DFT results

vdW-DF2 run on tetragonal trinickel phosphide [I4̄, No. 82] finished: formation energy from the elements = -0.22 eV/atom [measured: formation enthalpy = -200.2 kJ/mol (298 K, relative to white phosphorus)]
optB88-vdW run on orthorhombic Ba₅In₄Te₄S₇ [Imm2, No. 44] finished: V/N = 32.0 Å3/atom [measured: volume = 31.43 Å³/atom (293 K, diffraction)]
BLYP run on thortveitite-type manganese(II) pyrophosphate [C2/m, No. 12] (remark: of the electrons alone, at long wavelengths) finished: refractive index = 1.84, Δn = 0.0573 [measured: refractive index = 1.695 (at 589 nm)]
HSE06 run on BaCuTeF [P4/nmm], on the r2SCAN structure finished: calculated direct band gap = 1.94 eV [measured: band gap = 2.3 eV (P4/nmm, 298 K, bulk)]
PBE run on B20 cobalt monosilicide finished: magnetic moment = 0.00 Bohr magnetons per atom
PBEsol run on sulvanite-type copper niobium selenide finished: cell length a = 5.590 Å [measured: a = 5.655 Å (powder XRD)]
HSE06 with spin-orbit coupling run on pyrite-type osmium disulfide, at the r²SCAN equilibrium geometry finished: calculated direct band gap = 0.75 eV
BLYP run on tetradymite-type Sb₂Te₂Se (remark: it relaxed far from the starting structure) finished: V/N = 54.6 Å3/atom [measured: volume = 30.32 Å³/atom (302 K, diffraction)]
rVV10 run on fcc calcium finished: longitudinal sound speed cl = 4.13 km/s, transverse speed of sound = 2.13 km/s, ΘD = 203 K [measured: longitudinal speed of sound = 4180 m/s, or 4.18 km/s (α (Cu type, fcc)), transverse speed of sound = 2210 m/s (fcc (A1), 348 K), Debye temperature = 229 K (compiled low-temperature limit)]
G0W0 and the Wannier-Mott model, for the lowest exciton, which may be dark or indirect run on t-tellurium, geometry optimized at the r²SCAN+rVV10 level (remark: with the binding by the Wannier–Mott model) finished: calculated optical energy gap = 0.51 eV [measured: band gap = 0.33 eV (0 K, direct)]
DD-RSH-CAM with spin-orbit coupling run on K2AgIn3Se6 [C2/c], on the r2SCAN+rVV10 structure finished: calculated direct band gap = 2.69 eV
BEEF-vdW run on alpha-thorium dicarbide [C2/c, No. 15] finished: cell length a = 6.761 Å, unit-cell edge length b = 4.267 Å, unit cell dimension c = 6.742 Å, β = 103.53 deg [measured: a = 6.691, b = 4.231, c = 6.744 Å (monoclinic C2/c, powder, on the paper's own axes)]
MACE-MPA-0 (a learned potential that was trained on PBE), at its own relaxed structure and not DFT's run on orthorhombic strontium hydroxide [Pnma, No. 62] finished: V/N = 12.3 Å3/atom
LDA run on HfB2O5 [P21/c] finished: V/N = 8.2 Å3/atom
BLYP run on DyFeO₃ orthoferrite finished: static dielectric constant ε0 = 65.8 [measured: static permittivity = 24.2 (along b, 2 K, LCR meter at 27 kHz)]
CAM-B3LYP run on lacunar spinel GaMo₄S₈ [F4̄3m, No. 216], at the r²SCAN equilibrium geometry finished: calculated bandgap = 3.68 eV
r2SCANh run on columbite-type magnesium niobate finished: V/N = 11.3 Å3/atom [measured: volume = 11.31 Å³/atom (diffraction)]
r2SCAN run on hexagonal Fe₂Mo₃O₈ [P6₃mc, No. 186] (remark: in its own antiferromagnetic order) finished: magnetic moment = 0.00 Bohr magnetons per atom
rev-vdW-DF2 run on monoclinic Rb₃Nb₂AsSe₁₁ [Cc, No. 9] finished: V/N = 29.0 Å3/atom [measured: volume = 29.12 Å³/atom (diffraction)]
r2SCAN run on β-silicon carbide finished: top Γ-point phonon frequency ν_max with the long-range dipole-dipole (LO-TO) correction = 979 1/cm, wavenumber of the LO mode at the zone centre = 979 1/cm [measured: zone-centre LO phonon = 971 cm⁻¹ (3C, single crystal, 298 K, Raman)]
rVV10 run on trigonal bismuth telluroiodide [P3m1, No. 156] finished: V/N = 39.4 Å3/atom
LAK run on cubic silicon hexaboride finished: V/N = 10.2 Å3/atom [measured: volume = 10.06 Å³/atom (diffraction)]
r2SCAN run on monoclinic Tl₂CeP₂S₇ [P2₁/c, No. 14] finished: cell length a = 9.534 Å, unit-cell edge length b = 6.766 Å, unit cell dimension c = 20.709 Å, β = 108.80 deg
PBE run on orthorhombic thallium lead iodide [Cmcm, No. 63] finished: V/N = 43.6 Å3/atom [measured: volume = 40.81 Å³/atom (diffraction)]
r2SCAN0 run on orthorhombic palladium iodate [Pbca, No. 61], geometry optimized at the r²SCAN+rVV10 level finished: calculated direct band gap = 4.08 eV
r2SCAN run on CaC2-type potassium superoxide finished: V/N = 16.8 Å3/atom [measured: volume = 18.16 Å³/atom (diffraction)]
vdW-DF-cx run on triclinic copper tungstate finished: bulk modulus B = 114 GPa [measured: bulk modulus = 139 GPa]
r2SCAN, corrected for spin-orbit coupling run on orthorhombic Ga₂Sn₂S₅ [Pna2₁, No. 33] finished: formation energy from the elements = -0.68 eV/atom
r2SCANh run on sursassite Mn₂Al₃Si₃O₁₁(OH)₃ finished: formation energy from the elements = -2.65 eV/atom
vdW-DF3-opt2 run on cubic Fe₂MnGa [Fm3̄m, No. 225] finished: spin magnetic moment of Fe = 0.02 Bohr magnetons, spin magnetic moment of Mn = 2.24 Bohr magnetons
HSE06 run on Mn₅Si₃O₁₂ garnet finished: bulk modulus B = 149 GPa [measured: bulk modulus = 151.6 GPa (garnet (blythite), isothermal, high-pressure X-ray diffraction)]
B3LYP run on tetragonal cadmium diphosphide finished: formation energy from the elements = -0.24 eV/atom